First-principles data

[SOGGA] InFeIr2 (No. 225): theoretical band gap = 0.00 eV
[r2SCAN] Mo3NbCN2 (No. 44): density = 8.789 g/cm³, mean distance to the nearest neighbour = 2.142 Å, lattice constant a = 4.279 Å, lattice constant b = 4.307 Å, lattice constant c = 8.629 Å, mean distance from the Mo site to its first shell of neighbours = 2.171 Å
[BEEF-vdW] URuSb2 (No. 129): density of states within about 0.2 eV of the Fermi level = 1.273 states/eV per atom, spin polarisation near the Fermi level = 55.15 %, largest spin moment on one atom = 2.086 μB
[r2SCAN] Ba4BiI5 (No. 71): lattice constant a = 5.236 Å, lattice constant b = 9.445 Å, lattice constant c = 20.12 Å, density = 4.648 g/cm³, mean distance to the nearest neighbour = 3.491 Å, longest distance from Bi to its first shell of neighbours = 3.597 Å
[PBEsol] La4PTe2S (No. 10) (remark: without LO-TO splitting): top optical phonon = 270 cm-1
[r2SCAN] CrSeO6 (P4/mmm): energy of formation = -0.54 eV/atom
[PBEsol] Pb5HgSe3Te3 (No. 156) (remark: doubtful): mean electron mass = 0.20 m_e
[r2SCAN] BaCa2MgSi2O8 (No. 164): energy of formation = -3.29 eV/atom
[PBE0] AcLaTl2Te3Se (No. 12), biaxially strained by +1% in the (001) plane, cell otherwise fixed: theoretical smallest direct gap = 2.768 eV
[HSE06] SrCa3Ru2Ga2 (No. 8), [010]–[100] shear strain: +1.12%: density of states within about 0.4 eV of the Fermi level = 0.551 states/eV per atom, energy relative to the unstrained cell = 0.176 meV/atom, shear stress = 0.176 GPa
[r2SCAN] CuO (No. 156): theoretical band gap = 0.00 eV
[B3LYP] MgMnO3 (No. 63) (remark: not the ground state): largest spin moment on one atom = 2.629 μB; vs experimental value: MgMnO3 (R-3): ordered moment = 2.527 μB (for Mn, 3 K, powder neutron diffraction)